DFT results

Mo2IrO6 in P-3m1, at 7.5 GPa | r2SCAN meta-GGA (remark: not the ground state) | total magnetic moment per atom: 0.43 μ_B/atom
Nb2Ta5W in Imm2 | HSE06 hybrid DFT | N(E) within ~0.2 eV of EF: 0.983 states/eV per atom
AgAuS4 in P2/c | MGGAC | calculated minimum direct band gap: 1.314 eV
Fe3Mn13 in Amm2, (100)-plane biaxial strain: -2.4% | DFT (PBEsol) (remark: doubtful) | volume: 10.3 Å³ per atom
NiPdSn4 in P4/mmm | r2SCAN meta-GGA | E_form: -0.23 eV/atom
Ge2Se6Te in C2/m, cell parameters taken from Sn2TeSe6 | r2SCAN+rVV10 | nearest-neighbor distance averaged over all atoms: 2.615 Å | ⟨d⟩ from the Ge site to its 6 NNs: 2.621 Å
AgHgLa4Ni8Sb6 in I-42m | DFT (PBEsol) | volume: 19.4 Å³ per atom
Lu2WMo in P4mm, -3% biaxial strain in the (100) plane | r2SCAN meta-GGA (remark: doubtful) | strain energy Es: 27.44 meV per atom
TlSe-type InTe, uniaxial [001] strain of +2.4% | r2SCAN meta-GGA | volume: 33.7 Å³ per atom; vs measured: unstrained InTe (Fm-3m): volume 29.22 Å³/atom (diffraction)
CoSn2 in I4/mcm, uniaxial [100] strain of +3% | DFT (PBEsol) | volume: 18.0 Å³ per atom; vs measured: unstrained CoSn2 (I4/mcm): volume 18.42 Å³/atom (diffraction)
Pt3Se6Te2Zr in P3m1 | SCAN+rVV10 | E_form: -0.75 eV/atom
B3InN3Sb in Cm | DFT-LDA | N(E) within ~0.2 eV of EF: 0.185 states/eV per atom
C3Ta2VW in R3m | PET-OMat-S (machine-learned potential) (remark: without LO-TO splitting) | top zone-centre optical mode: 690 cm⁻¹
Ag3AsS4 in I-42m | r2SCAN meta-GGA | volume: 22.7 Å³ per atom; vs measured: Ag3AsS4 (Pmn21): volume 22.33 Å³/atom (diffraction)
Fe3VZr2 in R-3m, parallel (FM) spin order | OFR2 | N(E) within ~0.2 eV of EF: 0.907 states/eV per atom | spin polarisation in the vicinity of the Fermi level: -25.17 % | largest atomic spin magnetic moment: 1.100 μ_B
Ge3S3Sc2Te3 in R3m | HSE06 hybrid DFT | calculated bandgap: 0.00 eV
DyOSn in P4/nmm | PBEsol+SOC (remark: not the ground state) | total magnetic moment per atom: 1.58 μ_B/atom
wurtzite CdS in P6_3mc | RPA@r2SCAN (remark: doubtful: it includes the strain energy of another functional's geometry) | E_form: -0.86 eV/atom; vs measured: formation enthalpy -149.6 kJ/mol (greenockite, 298.15 K)
Cl5STl2V in I4mm, under biaxial strain of +3% in the (001) plane, other dimensions fixed | HSE12 | calculated minimum direct band gap: 2.556 eV
AgAuIn4Yb2 in Amm2, uniaxial [010] strain of +1.5% | DFT (PBEsol) | volume: 22.8 Å³ per atom
C2H6Hg in P2_1/c, at 2 gigapascals | HSE06+D3 (remark: doubtful) | electron band mass: 1.05 m0
LiO3 in Imm2 | DFT (PBEsol) | volume: 9.3 Å³ per atom; vs measured: volume 9.78 Å³/atom (diffraction)
AgCoCu6 in P2/m | HSE12s | N(E) within ~0.2 eV of EF: 0.236 states/eV per atom | spin polarisation in the vicinity of the Fermi level: -11.89 % | largest atomic spin magnetic moment: 2.044 μ_B
MgTiO3 in P4mm | r2SCAN+rVV10 (remark: doubtful) | directionally averaged hole effective mass (harmonic mean): 1.399 m0